Computed values

Cu₂AlBO₄ (I4̄)
functional: r²SCAN
remark: doubtful
hole mass (harmonic mean over directions): 4.977 m_e

U₂N₂Te (I4/mmm)
functional: PET-OMat-S (machine-learned potential)
volume: 19.0 Å³/atom
expt.: volume = 19.80 Å³/atom (diffraction)

CrMnSb₂O₈ (Cmmm), shear strain of +0.75% between the [010] and [100] directions
functional: r²SCAN
mean distance to the nearest neighbour: 1.974 Å
shortest distance from Sb to its first shell of neighbours: 1.973 Å
longest distance from Sb to its first shell of neighbours: 2.016 Å

intermetallic MnCuZn₆ (P4/mmm), under biaxial strain of +3% in the (001) plane, other dimensions fixed
functional: LDA
computed band gap: 0.00 eV

yttrium manganese sulfide Y₂MnS₄ (Fd3̄m), uniaxial [001] strain of +2%
functional: GGA-PBEsol
hole mass (harmonic mean over directions): 0.423 m_e
largest spin moment on one atom: 4.229 μB
magnetocrystalline anisotropy (positive for an easy axis): -0.001 meV/atom
magnetocrystalline anisotropy per volume (positive for an easy axis): -0.004 MJ/m³
orbital moment of the most magnetic element: 0.003 μB
energy relative to the unstrained cell: 1.553 meV/atom

intermetallic CoAuSn (I4/mmm), under 12 GPa pressure
functional: PET-MAD-S 1.6 (machine-learned potential)
volume: 15.8 Å³/atom

C16H8Te3 (P212121)
functional: r²SCAN+D3(BJ)
volume: 13.5 Å³/atom

D03 Fe₃Ga
functional: v2-sregTM
density of states within about 0.2 eV of the Fermi level: 0.932 states/eV per atom
mean Fermi velocity: 2.660 10⁵ m/s
spin polarisation near the Fermi level: -46.28 %
largest spin moment on one atom: 2.330 μB
expt.: ordered moment = 2.5 μB (for Fe)

CoIn2 (Fddd)
functional: r²SCAN
density of states within about 0.4 eV of the Fermi level: 0.864 states/eV per atom

ordered Zr₀.₅Ti₀.₅SeHBr (R3m)
functional: r²SCAN+D3(BJ)
volume: 17.9 Å³/atom

MgZn₂SeTe₂ (P3m1)
functional: GGA-PBEsol
lowest optical phonon at the zone centre (negative if imaginary): 37.41 cm⁻¹

Ba5Sb2OSe (P4/mmm), on the lattice of Ba5Bi2OSe
functional: HSE06
computed band gap: 1.20 eV

strontium iron chromium oxide SrFeCr₂O₈ (P3̄m1), under uniaxial strain of +2% in the [112̄0] direction, other dimensions fixed
functional: mTASK
net moment: 0.33 μB/atom

InGaBi2 (P3m1)
functional: SCAN
density of states within about 0.2 eV of the Fermi level: 0.098 states/eV per atom

titanium cobalt silicide Ti₃Co₂Si₃ (Cmcm), uniaxial [010] strain of +1.2%
functional: r²SCAN
lattice constant a: 3.648 Å
lattice constant b: 9.738 Å
lattice constant c: 12.16 Å
density: 5.317 g/cm³
mean distance to the nearest neighbour: 2.355 Å
shortest distance from Co to its first shell of neighbours: 2.203 Å

hafnium zirconium aluminum arsenide Hf₅ZrAlAs₂ (Amm2)
functional: vdW-DF-C09
remark: doubtful: it includes the strain energy of another functional's geometry
energy of formation: -0.64 eV/atom